RPBE run on rock-salt cesium hydride finished: cell volume per atom = 36.9 Å³ per atom; vs expt.: volume = 32.40 Å³/atom (diffraction)
r2SCAN+D4 run on orthorhombic osmium diboride in Pmmn finished: shear modulus (isotropic average) = 184 GPa, isotropic modulus of elasticity E = 466 GPa, ν_iso = 0.265, elastic tensor component C11 = 579 GPa, elastic tensor component C12 = 183 GPa, elastic tensor component C13 = 130 GPa; vs expt.: Young's modulus = 410 GPa
DD-RSH-CAM with spin-orbit coupling run on chalcopyrite copper gallium sulfide in I-42d, at the r2SCAN geometry finished: theoretical minimum direct band gap = 2.76 eV; vs expt.: band gap = 2.43 eV (chalcopyrite, 300 K)
AM05 run on filled skutterudite CeFe4P12 finished: ΔHf = -0.79 eV per atom
HSEsol run on antifluorite magnesium plumbide finished: theoretical Eg = 0.27 eV
DFT-PBE run on MnSO4 (manganese sulfate) in Cmcm finished: ΔHf = -1.40 eV per atom; vs expt.: formation enthalpy = -254.6 kcal/mol (298 K, evaluated from literature data)
vdW-DF-cx run on SnNb2O6 in C2/c finished: ΔHf = -2.48 eV per atom
AM05 run on L21 Co2FeGe finished: cell volume per atom = 11.2 Å³ per atom
revTPSS run on RbCaF3 (rubidium calcium fluoride) in Pm-3m finished: cell volume per atom = 18.0 Å³ per atom; vs expt.: volume = 17.56 Å³/atom (diffraction)
BEEF-vdW run on MoSi2-type OsAl2 finished: theoretical Eg = 0.32 eV
PBEsol-1/2 run on cubic cesium hexabromostannate, after r2SCAN+rVV10 structural relaxation finished: theoretical minimum direct band gap = 2.28 eV
r2SCAN+D3 run on MgO in Fm-3m finished: elastic tensor component C33 = 329 GPa, elastic tensor component C44 = 159 GPa, elastic tensor component C66 = 159 GPa; vs expt.: C44 = 156.13 GPa (single crystal, 298 K)
BEEF-vdW run on antifluorite sodium oxide finished: ΔHf = -1.27 eV per atom; vs expt.: formation enthalpy = -418 kJ/mol (C1 (antifluorite), 298 K)
AM05 run on antifluorite sodium selenide finished: ΔHf = -1.02 eV per atom; vs expt.: formation enthalpy = -343 kJ/mol (cubic, 298 K)
DFT-HSE06 run on β-dimolybdenum nitride finished: cell volume per atom = 11.7 Å³ per atom; vs expt.: volume = 11.76 Å³/atom (diffraction)
r2SCAN, harmonic run on SrBi2Nb2O9 in Cmc21 finished: highest zone-centre mode frequency (LO/TO splitting included) = 885 cm⁻¹